Simulation summary

r2SCAN run on cubic Mg3FeO4 (space group Pm-3m) finished: E_form = -2.52 eV atom⁻¹
r2SCAN+rVV10 run on B5C6N5 (space group Cm) finished: E_form = -0.83 eV atom⁻¹
r2SCAN run on monoclinic Ga15RuN16 (space group Cm) finished: E_form = -0.51 eV atom⁻¹
r2SCAN run on monoclinic Zr2Ni6Rh (space group C2/m) finished: E_form = -0.41 eV atom⁻¹
r2SCAN+U+rVV10 run on tetragonal MnGe2O6 (space group P4_2/mnm) finished: E_form = -1.91 eV atom⁻¹
r2SCAN run on ScInO (space group R-3m) finished: E_form = -2.21 eV atom⁻¹
LDA run on Ga2Zr7N7 (space group P4/nmm) finished: E_form = -1.80 eV atom⁻¹
r2SCAN run on tetragonal Nb5Ge2B (space group I4/mcm) finished: E_form = -0.54 eV atom⁻¹
optB86b-vdW run on monoclinic ordered Cs0.5Li0.5Al2SbTe2 (space group C2) finished: E_form = -0.54 eV atom⁻¹
r2SCAN run on hexagonal Ti3TaAl2 (space group P-6m2) finished: E_form = -0.29 eV atom⁻¹
HSE06+D3 run on tetragonal ordered InAs0.25P0.75 (space group I-42m) finished: E_form = -0.29 eV atom⁻¹
r2SCAN run on rhombohedral ZnBeSiO4 (space group R-3) finished: E_form = -2.61 eV atom⁻¹
r2SCAN run on orthorhombic TaO(AsO4) (space group Pca2_1) finished: E_form = -2.23 eV atom⁻¹
r2SCAN run on monoclinic aluminium orthoborate (AlBO3) (space group C2/c) finished: E_form = -2.91 eV atom⁻¹
r2SCAN+U run on monoclinic Y7Cu16MoO32 (space group C2) finished: E_form = -1.86 eV atom⁻¹
r2SCAN run on fluorite-type lead(IV) oxide finished: E_form = -0.84 eV atom⁻¹ [experiment: PbO2 (PbO2-I, P42/mnm): formation enthalpy -274.5 kJ/mol (powder, 298 K, reaction calorimetry)]
rev-vdW-DF2 run on rhombohedral Cu2TeI (space group R3m) finished: E_form = -0.06 eV atom⁻¹
r2SCAN run on BaSnAs2 (space group I-42d) finished: E_form = -0.74 eV atom⁻¹
r2SCAN+rVV10 run on SrCaNi (space group P21/m) finished: E_form = -0.02 eV atom⁻¹
r2SCAN+rVV10 run on Hg4TeSe2S (space group I-42m) finished: E_form = -0.20 eV atom⁻¹
r2SCAN run on trigonal Mo4PdAuN2 (space group P-3m1) finished: E_form = -0.25 eV atom⁻¹
r2SCAN run on Li3Cd2Zn2NbS8 (space group P-4) finished: E_form = -1.07 eV atom⁻¹
r2SCAN run on trigonal Cr3Pt2N2 (space group P-3m1) finished: E_form = -0.52 eV atom⁻¹
r2SCAN run on orthorhombic Ir7Ga8 (space group Pmmm) finished: E_form = -0.44 eV atom⁻¹
r2SCAN run on hexagonal Y3Ni2Si2I (space group P6_3/mmc) finished: E_form = -0.98 eV atom⁻¹
r2SCAN run on orthorhombic Nb2WRe5N12 (space group Amm2) finished: E_form = -0.38 eV atom⁻¹
r2SCAN run on Sc2CoRhGe2 (space group P21/m) finished: E_form = -0.86 eV atom⁻¹
r2SCAN run on Li3Ti3Ta5Ir8Si8 (space group R3m) finished: E_form = -0.87 eV atom⁻¹
r2SCAN+rVV10 run on chalcostibite copper antimony disulphide finished: E_form = -0.33 eV atom⁻¹ [experiment: formation enthalpy -126.9 kJ/mol (powder, 298 K, EMF with a Cu+ solid electrolyte)]
HSE06 run on tetragonal RaAg2GeS4 (space group I-42m) finished: E_form = -0.88 eV atom⁻¹
r2SCAN+rVV10 run on hexagonal RaNbO3 (space group P6_3/mmc) finished: E_form = -3.07 eV atom⁻¹
r2SCAN run on Hf2NbN3 (space group Cmcm) finished: E_form = -1.69 eV atom⁻¹